DFT results

crystal; space group; case; functional; atomic volume [A^3/atom]; measured
trigonal Al3NPAs; P3m1; -0.5% equibiaxial strain in (11-20); DFT-PBEsol; 17.5; -
tetragonal HfCu4ZnAl2; P4/mmm; -; r2SCAN+SOC; 13.8; -
hexagonal SrMgAl4; P6/mmm; +2% [11-20] uniaxial strain; HISS; 22.5; -
cubic MgHf3C4; Pm-3m; -; DFT-HSE06; 12.5; -
rhombohedral Ti2In2N; R-3m; -; MACE-MPA-0 (machine-learned potential); 16.6; -
HfTaSi; P4/nmm; -; DFT-r2SCAN; 17.7; -
Sr2AuN; R3m; -; DFT-PBEsol; 23.2; Sr2AuN (Cmcm): volume 23.61 Å³/atom (diffraction)
rhombohedral Zr2AlC; R-3m; -; DFT-PBEsol; 16.9; -
orthorhombic La4O4TeS; Cmmm; -0.8% equibiaxial strain in (100); DFT-PBEsol; 20.2; -
orthorhombic SrAg2GaSn; Imm2; -; rev-vdW-DF2; 23.4; -
Hf2InN; P63/mmc; +1% biaxial strain in the (11-20) plane; DFT-HSE06; 17.0; -
tetragonal GaAl2Sb3; I-4m2; -; PET-OMat-S (machine-learned potential); 30.2; -
hexagonal Ti2Sn; P6_3/mmc; -; PET-OMat-S (machine-learned potential); 18.4; volume 17.81 Å³/atom (diffraction)
vacancy-ordered double perovskite Rb2TeBr6; -; -; DFT-r2SCAN; 35.6; -
orthorhombic GeSi4C5; Imm2; -; DFT-HSE06; 10.6; -
monoclinic Ag4InBi3Sb4; Pm; -; PET-OMat-S (machine-learned potential); 25.9; -
rhombohedral In4BAs4Sb; R3m; -; DFT-r2SCAN; 26.5; -
monoclinic Na5Li3S4; Pm; -; r2SCAN+D3(BJ)-ATM; 18.4; -
AuBiOTe; P4/nmm; -; MACE-MPA-0 (machine-learned potential); 21.6; -
tetragonal Ba3In2O5Se; P4/mmm; -; DFT-HSE06; 18.9; -
tetragonal TiMoRh3Co3; P-4m2; -; BLYP; 13.6; -
rhombohedral Te2Se; R3m; -; DFT (LDA); 28.7; -
tetragonal Cu2ZnI4; I-42m; -; DFT-r2SCAN; 31.4; -
monoclinic TaCrCoPt; P2/m; -; DFT-PBEsol; 13.3; -